DFT results

| compound | symmetry | case | method | calculated energy band gap [eV] | experimental value |
|---|---|---|---|---|---|
| HfTi2C3 | P-3m1 | (10-10) surface, 10.9 Å film | revPBE | 0.00 | - |
| ZrB2 | - | (11-20) film, about 8 Å thick, with Hf for the outermost Zr | r2SCAN meta-GGA | 0.00 | - |
| C54-titanium disilicide (001) surface | - | 6.4 Å thick film | WC | 0.00 | bulk TiSi2 (Fddd): band gap 0 eV (a metal, no gap) |
| Ag3Sb | Pmmn | (100) surface, 9.8 Å film | optB88-vdW | 0.00 | bulk Ag3Sb (phase not stated): band gap 0 eV (metallic, no gap) |
| monoclinic ordered Si1.5Ge0.5C | Cm | - | DFT (PBE) | 0.00 | - |
| CrB-type niobium monoboride (001) surface | Cmcm | 9.5 Å thick film | DFT (PBEsol) | 0.00 | bulk NbB (Cmcm): band gap 0 eV (a metal, no gap) |
| cubic Ag4SO | P-43m | - | DFT-LDA | 0.91 | - |
| tetragonal TiYSi | P4/nmm | - | r2SCAN meta-GGA | 0.00 | - |
| rocksalt aluminum nitride (110) surface | - | 8.6 Å thick film | DFT (PBEsol) | 1.05 | bulk AlN (P63mc): band gap 6.28 eV |
| orthorhombic PbAgPt | Imma | - | LAK | 0.00 | - |
| monoclinic scandium tantalate | Pc | - | DFT (PBE) | 3.03 | - |
| rhombohedral ordered In0.5Ga0.25Al0.25N (11-20) surface | R3m | 6.7 Å thick film | DFT (PBEsol) | 0.90 | - |